In experiments on unstrained TaB2 (P6/mmm), the band gap is 0 eV (metallic, no gap). With DFT (PBEsol), we obtain for AlB2-type tantalum diboride (space group P6/mmm) (under biaxial strain of +3% in the (10-10) plane) a theoretical VBM–CBM gap of 0.00 eV. With r2SCAN meta-GGA, we obtain for Sn2Ge3Se5 (space group Immm) an E_form of -0.23 eV per atom. Calculations on KrF3 (space group P21/c) (pressure: 0.5 GPa) with GW (G0W0@PBEsol) yield a theoretical smallest valence-to-conduction band gap at the same k-point of 6.321 eV. Calculations on B2 TiRh (space group Pm-3m) with r2SCAN meta-GGA (remark: doubtful: the cell is unstable against strain in DFT) yield a stiffness matrix element C11 of 151.8 GPa, a stiffness matrix element C12 of 229.0 GPa and a stiffness matrix element C44 of 60.15 GPa. With r²SCAN+D3(BJ), we obtain for TiSe5 (space group Cmcm) (-1.2% biaxial strain in the (010) plane) an E_strained − E_unstrained of 3.295 meV per atom and a ⟨σ_∥⟩ (tension positive) of -1.739 GPa. With DFT-LDA, we obtain for FeLa2BaO6 (space group R-3) (remark: doubtful: it includes the strain energy of another functional's geometry) an E_form of -2.82 eV per atom. With r2SCAN meta-GGA, we obtain for PtNi3Ti3As4 (space group Cm) an average distance from the As site to the atoms in its nearest-neighbour shell of 2.619 Å. Calculations on AlMo2N (space group P63/mmc) (under biaxial strain of -1% in the (11-20) plane) with r2SCAN meta-GGA yield an a-axis lattice constant of 2.823 Å, a lattice constant c of 14.52 Å, a theoretical density of 7.627 g cm⁻³, a mean nearest-neighbour (NN) spacing of 2.299 Å, a shortest N nearest-neighbour distance of 2.148 Å and a maximum distance from N to its first-shell neighbors of 2.172 Å. Experiment gives WOF4 (C2/m) a formation enthalpy of -1414.5 kJ/mol (298 K). With r²SCAN+rVV10, we obtain for WOF4 (tungsten oxytetrafluoride) (space group C2/c) an E_form of -2.78 eV per atom. With r2SCAN meta-GGA, we obtain for CuCo3Se4S4 (space group C2/m) (applied [010]–[100] shear of +3%) a density of states N(E) averaged over approximately E_F ± 0.4 eV of 0.476 states/eV per atom, an E_strained − E_unstrained of 1.319 meV per atom and a shear component of the stress tensor of 0.824 GPa. With r²SCAN+rVV10, we obtain for NiN4H6O4 (space group C2/m) (pressure: 6 GPa) a photon energy at which the absorption coefficient reaches 10 μm⁻¹ of 2.656 eV, a spectral reflectance at 589 nm of 16.90 %, a refractive index at a wavelength of 589 nm of 2.383, an extinction coefficient at 589 nm of 0.165, a refractive index at a wavelength of 193 nm of 1.032 and an extinction coefficient at 193 nm of 1.335. With HSE12s, we obtain for Sn3PdNi3 (space group Cm) a theoretical VBM–CBM gap of 0.00 eV. With DFT (PBEsol), we obtain for CsIF (space group I4/mmm) a θ_D from elastic constants of 126.5 K. With DFT-LDA, we obtain for K6OSe2 (space group P-3m1) a photon energy at which the absorption coefficient reaches 10 μm⁻¹ of 2.716 eV, a spectral reflectance at 589 nm of 16.16 %, a refractive index at a wavelength of 589 nm of 2.322, an extinction coefficient at 589 nm of 0.207, a refractive index at a wavelength of 193 nm of 0.914 and an extinction coefficient at 193 nm of 1.171. Calculations on K2H4CoTe2O10 (space group P-1) with N12 yield a largest on-site spin moment of 0.825 μB. Calculations on CuBSSe (space group Cc) with mBJ yield a photon energy at which the absorption coefficient reaches 10 μm⁻¹ of 3.045 eV, a spectral reflectance at 589 nm of 25.15 %, a refractive index at a wavelength of 589 nm of 3.012, an extinction coefficient at 589 nm of 0.001, a refractive index at a wavelength of 193 nm of 2.733 and an extinction coefficient at 193 nm of 1.288. Calculations on Ag4CuCl5 (space group R3m) (+1.6% biaxial strain in the (0001) plane) with HSE06 hybrid DFT yield an a-axis lattice constant of 4.189 Å, a lattice constant c of 51.74 Å, a theoretical density of 4.260 g cm⁻³, a mean nearest-neighbour (NN) spacing of 2.536 Å, a shortest Cl nearest-neighbour distance of 2.353 Å and a maximum distance from Cl to its first-shell neighbors of 2.614 Å. Experiment gives MoF6 (Pnma) a = 9.394, b = 8.543, c = 4.959 Å (diffraction, on the paper's own axes). Experiment gives unstrained MoF6 (orthorhombic, Pnma) a density of 3.27 g/cm³ (237 K). Calculations on MoF6 (space group Pnma) (-0.75% uniaxial strain along [001]) with r²SCAN+D3(BJ) (remark: doubtful: the pseudopotential, basis or grid may have caused an error) yield an a-axis lattice constant of 9.202 Å, a length of lattice vector b of 8.421 Å, a lattice constant c of 4.838 Å and a theoretical density of 3.719 g cm⁻³. With HSE06 hybrid DFT, we obtain for Ru6TaHf2Sc3 (space group Cmmm) a theoretical VBM–CBM gap of 0.00 eV. With DFT (PBEsol), we obtain for SnCd3Te3S (space group Cm) (at the lattice parameters of Pb3SnTe3S) an orientationally averaged effective hole mass (harmonic average) of 0.340 m_e. With r2SCAN meta-GGA, we obtain for AuFe2Nb3 (space group P4/mmm) a density of states N(E) averaged over approximately E_F ± 0.2 eV of 0.722 states/eV per atom, a spin polarization near the Fermi level of 2.52 % and a largest on-site spin moment of 1.387 μB. With SevenNet-l3i5 (machine-learned potential), we obtain for Hg7MgO8 (space group Cm) an E_form of -0.47 eV per atom. Measurements on Al2S3 (P61) find a band gap of 4.1 eV. Calculations on Al2S3 (aluminum sulfide) (space group Imm2) with PBE0 yield a theoretical VBM–CBM gap of 3.82 eV. With PBEsol+DMFT, we obtain for 1T-vanadium diselenide (pressure: 0.5 GPa) a maximum long-time d-shell magnetic moment in the paramagnetic phase of 0.610 μB, a largest unscreened (instantaneous) d-shell local moment of 1.926 μB and a quasiparticle mass renormalisation of 1.592. Calculations on MgBiF6 (space group C2/m) with rev-vdW-DF2 yield an E_form of -2.62 eV per atom. With SOGGA, we obtain for RbZn2I5 (space group C2) an electron effective mass of 0.30 m_e. With DFT (PBEsol), we obtain for LuScCu2O2Se2 (space group P4mm) an atomic volume of 14.9 Å³ per atom. Calculations on SnRhCuSe4 (space group Imma) with r2SCAN meta-GGA yield an a-axis lattice constant of 7.559 Å, a length of lattice vector b of 7.580 Å, a lattice constant c of 10.64 Å, a theoretical density of 6.551 g cm⁻³ and a mean nearest-neighbour (NN) spacing of 2.479 Å. With r2SCAN meta-GGA, we obtain for TcBa2Se4 (space group I4/mmm) an atomic volume of 28.1 Å³ per atom. Calculations on Zr3O (space group P6322) with r2SCAN meta-GGA yield a compression modulus of 141 GPa. In experiments on Ar (Fm-3m) at ambient pressure, the band gap is 14.2 eV (exciton series limit in absorption and reflection). With sX-LDA, we obtain for face-centered cubic argon (pressure: 1.5 GPa) a theoretical VBM–CBM gap of 9.87 eV. Calculations on NiCo2Fe (space group P4/mmm) with DFT (PBEsol) yield a density of states N(E) averaged over approximately E_F ± 0.2 eV of 0.933 states/eV per atom, a mean Fermi speed of 3.263 10⁵ m/s, a spin polarization near the Fermi level of -56.00 %, a modulus of rigidity (Hill average) of 107.2 GPa, an isotropic Young's modulus in the Voigt–Reuss–Hill (VRH) scheme of 278.4 GPa and a stiffness matrix element C11 of 309.5 GPa.